{"formula": "alumotantite (AlTaO4)", "case": "biaxially strained by -3% in the (100) plane", "xc": "PET-OMat-S (machine-learned potential)", "energy relative to the unstrained cell [meV/atom]": 23.91, "mean in-plane stress, positive in tension [GPa]": -12.89}
{"formula": "NiAs-type AuSn", "case": "biaxially strained by -4.5% in the (11-20) plane", "xc": "SCAN", "density of states within about 0.2 eV of the Fermi level [states/eV per atom]": 0.322, "energy relative to the unstrained cell [meV/atom]": 43.65, "mean in-plane stress, positive in tension [GPa]": -6.835}
{"formula": "rhombohedral GaS", "sg": "#160", "case": "uniaxial ε_[0001] = +3.6%, ε_⊥ = 0", "xc": "DFT-PBE", "calculated band gap [eV]": 1.8, "expt.": "GaS (3-layer polytype, R3m): band gap 2.53 eV (nanostructure, optical)"}
{"formula": "rhombohedral Zr2CN", "sg": "#166", "xc": "DFT-PBE", "density of states within about 0.2 eV of the Fermi level [states/eV per atom]": 0.259, "mean Fermi velocity [10⁵ m/s]": 8.002, "Drude plasma energy (mean over directions) [eV]": 6.382, "Drude plasma energy (in the basal plane) [eV]": 6.444, "Drude plasma energy (along c) [eV]": 6.255, "resistivity times mean free path, ρλ (mean over directions) [10⁻¹⁶ Ω m²]": 10.57}
{"formula": "hexagonal-diamond Ge", "case": "uniaxial ε_[11-20] = +2.4%, ε_⊥ = 0", "xc": "PET-OMat-S (machine-learned potential)", "energy relative to the unstrained cell [meV/atom]": 4.400, "uniaxial stress, positive in tension [GPa]": 2.471}
{"formula": "WMoO6", "sg": "Amm2", "case": "+3% biaxial strain in the (001) plane", "xc": "rev-vdW-DF2", "lattice constant a [Å]": 3.876, "lattice constant b [Å]": 3.891, "lattice constant c [Å]": 13.85, "density [g/cm³]": 5.974, "mean distance to the nearest neighbour [Å]": 1.834, "shortest distance from W to its first shell of neighbours [Å]": 1.712}
{"formula": "rhombohedral BaSc2ZrO6", "sg": "#155", "xc": "SevenNet-l3i5 (machine-learned potential)", "remark": "without LO-TO splitting", "highest zone-center phonon frequency [cm⁻¹]": 698}
{"formula": "cubic SrSnO3", "sg": "#221", "case": "at 4 gigapascals", "xc": "r2SCAN+SOC", "remark": "doubtful", "hole mass (harmonic mean over directions) [m_e]": 1.001}
{"formula": "orthorhombic RuCoPtSi6", "sg": "#44", "xc": "DFT-PBE", "volume [Å³ per atom]": 15}
{"formula": "trigonal Ge7Si", "sg": "#156", "xc": "PET-OMAD-S (machine-learned potential)", "volume [Å³ per atom]": 22}
{"formula": "Mg2PbPBr3", "sg": "P4/mmm", "xc": "PBE+D3", "formation energy [eV per atom]": -0.9}
{"formula": "In2Ga3AlAs6", "sg": "P1", "case": "-2.4% biaxial strain in the (001) plane", "xc": "DFT-PBEsol", "remark": "doubtful: it relaxed to a cell whose proportions differ from the given one's by over 8%", "mean electron effective mass [electron masses]": 0.03}
{"formula": "wurtzite BeTe", "sg": "#186", "case": "biaxially strained by -0.75% in the (0001) plane", "xc": "PET-MAD-S 1.6 (machine-learned potential)", "volume [Å³ per atom]": 22}
{"formula": "trigonal YAlN2", "sg": "#156", "xc": "DFT-PBE", "mean electron effective mass [electron masses]": 0.32}
{"formula": "tetragonal YInN2", "sg": "#123", "xc": "rSCAN", "calculated band gap [eV]": 0.0}
{"formula": "In2GaAlO6", "sg": "Cm", "xc": "revTPSS", "mean electron effective mass [electron masses]": 0.22}
{"formula": "Mg2Cd2SSeTe2", "sg": "Pmm2", "case": "-0.5% biaxial strain in the (001) plane", "xc": "DFT-r2SCAN", "energy relative to the unstrained cell [meV/atom]": 0.238, "mean in-plane stress, positive in tension [GPa]": -0.221}
{"formula": "rhombohedral MgZn", "sg": "#166", "case": "at 5 gigapascals", "xc": "DFT-PBEsol", "volume [Å³ per atom]": 17}
{"formula": "Co4FePt3", "sg": "I4/mmm", "case": "+3% biaxial strain in the (001) plane", "xc": "DFT-PBEsol", "lattice constant a [Å]": 5.407, "lattice constant c [Å]": 6.975, "density [g/cm³]": 14.28, "mean distance to the nearest neighbour [Å]": 2.587, "shortest distance from Fe to its first shell of neighbours [Å]": 2.587, "longest distance from Fe to its first shell of neighbours [Å]": 2.703}
{"formula": "cubic Mg16La6CrCd6", "sg": "#225", "xc": "DFT-PBE", "formation energy [eV per atom]": -0.2}
{"formula": "NbWSi4", "sg": "C2/m", "case": "-0.75% uniaxial strain along [010]", "xc": "DFT-PBE", "longest distance from W to its first shell of neighbours [Å]": 2.683, "mean transverse strain [%]": 0.210}
{"formula": "cubic La2CuVS6", "sg": "#225", "xc": "DFT-PBE", "calculated band gap [eV]": 0.0}
{"formula": "orthorhombic AlBP2", "sg": "#38", "xc": "r2SCAN+rVV10", "remark": "doubtful: it includes the strain energy of another functional's geometry", "formation energy [eV per atom]": 0.1}
{"formula": "orthorhombic W10GeSi5", "sg": "#42", "xc": "r2SCAN+rVV10", "calculated band gap [eV]": 0.0}